## LaAgSTe in #14, biaxial ε_∥ = -1.6%, (010) plane
PBE0@PBE results
calculated smallest direct gap: 2.074 eV

## MgMn3Te4 in #115
GGA-PBE results
remark: doubtful: it includes the strain energy of another functional's geometry
energy of formation: -0.3 eV/atom

## Al2AsN in #8, +1% equibiaxial strain in (010), other strain components zero
GGA-PBEsol results
density of states within about 0.2 eV of the Fermi level: 0.049 states/eV per atom
energy relative to the unstrained cell: 2.068 meV/atom
mean in-plane stress, positive in tension: 2.116 GPa

## Ba3B2As4 in #19
HSE06@PBE results
calculated smallest direct gap: 2.014 eV

## TaNb3VN5 in #160
PET-MAD-S 1.6 (machine-learned potential) results
lowest optical phonon at the zone centre (negative if imaginary): 52.47 cm⁻¹

## TaCo4Al in #164, NSP calculation
LDA results
density of states within about 0.4 eV of the Fermi level: 1.321 states/eV per atom

## SiGe5N8 in #6, biaxial ε_∥ = +1%, (001) plane
LDA results
remark: doubtful
hole mass (harmonic mean over directions): 1.719 m_e
energy relative to the unstrained cell: 2.461 meV/atom

## NaSrTa2O6 in #65, biaxial ε_∥ = +1%, (001) plane
LDA results
lattice constant a: 7.914 Å
lattice constant b: 7.937 Å
lattice constant c: 3.967 Å
density: 7.577 g/cm³
mean distance to the nearest neighbour: 2.121 Å
shortest distance from O to its first shell of neighbours: 1.984 Å

## NbWCN in #25, +2.25% shear deformation between [010] and [001]
GGA-PBE results
mean distance to the nearest neighbour: 2.194 Å
shortest distance from Nb to its first shell of neighbours: 2.238 Å
longest distance from Nb to its first shell of neighbours: 2.260 Å

## kesterite Cu2ZnSnS4
GGA-PBE results
volume: 21 Å³/atom
experiment: volume = 20.02 Å³/atom (293 K, diffraction)

## ScInN2 in #156, biaxial ε_∥ = -1.5%, (0001) plane
GGA-PBEsol results
static permittivity: 13

## A15 V3Au
GGA-PBEsol results
volume: 14 Å³/atom
experiment: V3Au (Pm-3m): volume = 15.57 Å³/atom (diffraction)

## Sn2Ti2SSe7 in #156
rev-vdW-DF2 results
density: 5.347 g/cm³
mean distance to the nearest neighbour: 2.627 Å
lattice constant a: 3.691 Å
lattice constant c: 24.16 Å
mean distance from the Ti site to its 6 nearest neighbours: 2.569 Å

## HfZrSi2 in Pmc21
GGA-PBE results
energy of formation: -0.9 eV/atom

## GaAlP2 in P-4m2, +1.5% uniaxial strain along [001], other dimensions held
GGA-PBEsol results
static permittivity: 12

## Bi2PbHfO6 in #148, at 3 gigapascals
r2SCAN+SOC results
volume: 16 Å³/atom

## In4Ga3As7 in #160, biaxial ε_∥ = -2%, (0001) plane
SevenNet-l3i5+D3(BJ) (machine-learned potential) results
energy relative to the unstrained cell: 6.930 meV/atom
mean in-plane stress, positive in tension: -2.157 GPa

## Ir2Cu in #140
PET-OMat-S (machine-learned potential) results
energy of formation: 0.4 eV/atom

## Li4NbO4 in #87, uniaxial [100] strain of -3%
GGA-PBEsol results
volume: 10 Å³/atom

## SnSi3CGe3 in Cm, -2.25% biaxial strain in the (001) plane
HSE06@PBE results
calculated band gap: 0.6 eV

## HfZr3Cu2 in #10
vdW-DF-cx results
calculated band gap: 0.0 eV

## Ge6SSe2Te3 in #5, biaxial ε_∥ = -0.5%, (001) plane
HSE06@PBE results
remark: doubtful: the step to a band edge, which was taken from another method's bands, may not hold here
calculated smallest direct gap: 0.604 eV

## Ga2Al5P2As5 in R3m
PBE+D3 results
calculated band gap: 1.2 eV

## Mn2SeTe in P3m1
GGA-PBEsol results
remark: not the ground state
net moment: 2.4 μB/atom

## SrAl2ZrO6 in #155
rigid-ion Morse (force field) results
volume: 10 Å³/atom

## KNa2Mn2O4 in Cmcm
r²SCAN results
calculated gap between filled and empty bands at the mesh's k-points, which can be wider than the band gap (0 if under 0.1 eV): 0.00 eV

## Tl3AsS3 in #160, +2.25% shear deformation between [0001] and [11-20]
GLLB-SC results
hole mass (harmonic mean over directions): 0.474 m_e

## SnSi2Ge3 in #119, biaxial ε_∥ = +1%, (001) plane
PET-OMat-S (machine-learned potential) results
volume: 25 Å³/atom

## Hf3ZrO8 in #115, at 6 gigapascals
r²SCAN results
calculated band gap: 5.0 eV

## β-Y2Si2O7 in #12
GGA-PBEsol results
remark: doubtful
hole mass (harmonic mean over directions): 2.507 m_e

## Cd4S3Se in #156
GGA-PBEsol results
remark: doubtful
static permittivity: 10

## Al8P3As5 in #6, uniaxial [001] strain of -3.6%
GGA-PBEsol results
remark: doubtful
mean electronic relative permittivity: 9.048
long-wavelength refractive index (mean over directions): 3.008